First-principles data

Crystal, Symmetry, Case, Functional, Remark, Atomic volume [Å^3/atom], lab value
CrCa2O3Br, #129, -, r2SCAN+rVV10, not the ground state, 15, -
Nb2CaSrO6, #31, -, SevenNet-0 (machine-learned potential), -, 13, -
CuCo2Al3, I4/mmm, -, DFT-PBEsol, -, 12, -
gray tin (tin), -, -, GFN1-xTB (tight binding), -, 34, volume 34.19 Å³/atom (diffraction)
NbTaCaBaO6, #216, under uniaxial strain of +1% in the [001] direction, r2SCAN+SOC, -, 13, -
ScNb2O6, P21, +2% uniaxial strain along [100], DFT-PBEsol, -, 12, -
NbHf3C2Si2, #156, under uniaxial strain of +4.5% in the [1-100] direction, PET-OMat-S (machine-learned potential), -, 16, -
Ni3SnS4, #215, -, DFT-r2SCAN, -, 17, -
RuSrBa2S6, #87, -, DFT-r2SCAN, -, 25, -
Ce2CN2O2, #164, -, DFT-r2SCAN, -, 16, -
Hf2NbCr3N6, #156, under 7.5 GPa pressure, DFT-PBEsol, -, 10, -
Bi3Ga3Au4, #156, "(0001) biaxial strain, ε = -1%", DFT-PBEsol, -, 23, -